Computed values

Formula, Space group, Case, Theory, Remark, Top optical phonon [cm⁻¹], measured
SeTe2, P1, biaxially strained by -1% in the (001) plane, HSE06+D3, without LO-TO splitting, 196, -
Zn3CdS4, Amm2, -, r²SCAN, without LO-TO splitting, 334, -
HgCdTe2, P-4m2, external pressure of 8 GPa, AM05, without LO-TO splitting, 195, -
Al3N2P, Imm2, biaxially strained by +1.6% in the (001) plane, r²SCAN, without LO-TO splitting, 658, -
Zn3Ag2Mg, P6/mmm, -, HSE, without LO-TO splitting, 254, -
PdTa3, Cmmm, -, LDA, without LO-TO splitting, 192, -
YSm2Mg, P4mm, -, PET-OMat-S (machine-learned potential), without LO-TO splitting, 200, -
AlAu2CaS4, I-42m, -, SevenNet-0 (machine-learned potential), without LO-TO splitting, 415, -
orthorhombic antimony(III) selenide, Pnma, -, r²SCAN+rVV10, without LO-TO splitting, 230, "highest zone-centre phonon 213.3 cm⁻¹ (orthorhombic Pbnm, single crystal, Raman spectroscopy)"
Sr2OTe, P4/nmm, -, r²SCAN, without LO-TO splitting, 396, -
Br3F, Cmc2_1, external pressure of 2 GPa, LDA, without LO-TO splitting, 331, -
AuPdAgZr, Pmmm, -, HSE, without LO-TO splitting, 168, -
Sn2GeS2Se4, P3m1, -, PET-OMAD-S+D3(BJ) (machine-learned potential), doubtful: it relaxed to a cell whose proportions differ from the given one's by over 8%; without LO-TO splitting, 320, -
VTaCSe2, P3m1, -, r²SCAN+D3(BJ), without LO-TO splitting, 589, -
NbRh, P4/mmm, +1.2% shear strain between [100] and [001], HISS, without LO-TO splitting, 231, -
AlIn3S2Se4, Cm, -, PET-MAD-S 1.6 (machine-learned potential), without LO-TO splitting, 476, -
Ta2Se3, P2_1/m, biaxially strained by -1% in the (010) plane, PET-OMat-S (machine-learned potential), without LO-TO splitting, 277, -
Lu3LaN2Se2F2, Cm, biaxially strained by -1% in the (010) plane, GGA-PBEsol, without LO-TO splitting, 592, -
B11 CuTi, -, biaxially strained by +3% in the (110) plane, r²SCAN, without LO-TO splitting, 294, -
Mg4Se3Te, Cm, -, r²SCAN, without LO-TO splitting, 309, -
Zn4MgSSe4, R3m, -, r²SCAN, without LO-TO splitting, 340, -
TiTaNb2, F-43m, -, GGA-PBEsol, without LO-TO splitting, 213, -
alpha-VIr, Cmmm, -1% uniaxial strain along [100], HSE, without LO-TO splitting, 400, -
NbCa2N3, C2/c, -, HSE, without LO-TO splitting, 779, -
Sn3Si4C3, R3m, +2% biaxial strain in the (0001) plane, PET-OMat-S (machine-learned potential), without LO-TO splitting, 821, -
Bi2Te2O7, C2/m, [100] axis strained uniaxially by +1%, GGA-PBEsol, without LO-TO splitting, 673, -
Mo5Nb2Ta, I4/mmm, -, GGA-PBEsol, without LO-TO splitting, 264, -
ZnMg3SeTe3, Pm, -, MACE-MPA-0 (machine-learned potential), without LO-TO splitting, 269, -
OCl2, I4_1/amd, -, LDA, without LO-TO splitting, 592, -
CsNaIn2Si2, P4mm, -, GAM, without LO-TO splitting, 272, -
Mg2SSe, I4_1/amd, external pressure of 2 GPa, HSE, without LO-TO splitting, 302, -
SnSi6C, P-42m, -, GFN1-xTB (tight binding), without LO-TO splitting, 474, -